Calculated properties

pyrite-type RuS2, under 3 GPa by B3LYP => theoretical band gap 2.19 eV; vs experimental value: RuS2 (Pa-3) at ambient pressure: band gap = 1.3 eV (single crystal, optical)
trigonal SrSnMoO6 in P312 by SevenNet-0 (machine-learned potential) => volume 15.0 Å³/atom
HfSiO4 in P63mc by rSCAN (remark: doubtful: it includes the strain energy of another functional's geometry) => energy of formation -3.32 eV/atom; vs experimental value: HfSiO4 (I41/amd): formation enthalpy = -3.542 eV/atom (powder, 298 K, drop solution calorimetry)
hexagonal TaSiC2 in P63mc, +3.6% biaxial strain parallel to (0001) by DFT-PBEsol (remark: doubtful) => energy relative to the unstrained cell 37.01 meV/atom
monoclinic ordered Ge1.5Sn1.5N4 in Pm by DFT-PBEsol => theoretical smallest direct gap 0.699 eV
cubic Al in Fm-3m, -3.6% biaxial strain parallel to (110) by DFT-PBE => density 2.795 g/cm³, mean distance to the nearest neighbour 2.752 Å, shortest distance from Al to its first shell of neighbours 2.752 Å, longest distance from Al to its first shell of neighbours 2.993 Å, strain normal to the (110) plane 4.818 %; vs experimental value: unstrained Al (cubic, Fm-3m): density = 2.7 g/cm³ (293 K)
Zr2NbAl9 in C2/m by DFT-r2SCAN => volume 16.8 Å³/atom
trigonal Ti2YScO6 in P3m1, under 3 GPa by SCAN => theoretical band gap 0.00 eV
beta-Sn in I41/amd, -2.4% uniaxial strain along [110] by PET-OMAD-S (machine-learned potential) (remark: without LO-TO splitting) => top optical phonon 135 cm-1; vs experimental value: Sn (β-Sn, I41/amd): highest zone-centre phonon = 126.6 cm⁻¹ (Γ5 mode, zero-pressure value of fit to pressure data, Raman spectroscopy)
orthorhombic Fe2Tl2F7 in Imma by PBE+U => largest spin moment on one atom 4.410 μB
Li2SnF6 in P-31m by DFT-PBE => static permittivity 7.9
Ti2CSn MAX phase, -0.8% biaxial strain parallel to (0001) by DFT-PBEsol (remark: without LO-TO splitting) => top optical phonon 639 cm-1
trigonal ScGe2InTe5 in P3m1 by DFT (LDA) => density of states at the Fermi level 0.147 states/eV per atom
Ag3CuCl2Br2 in R-3m by DFT-PBE (remark: doubtful: the gap is so narrow that the bands may be crossed or inverted) => theoretical band gap 0.03 eV
hexagonal CsBa2AsCl2 in P-6m2, uniaxial strain ε = +2.25% along [11-20] by DFT-PBE => lowest optical phonon at the zone centre (negative if imaginary) 21.99 cm⁻¹
hexagonal LaRu3As2 in P6/mmm, +1.6% biaxial strain parallel to (0001) by MACE-MPA-0 (machine-learned potential) => energy relative to the unstrained cell 7.151 meV/atom, mean in-plane stress, positive in tension 3.933 GPa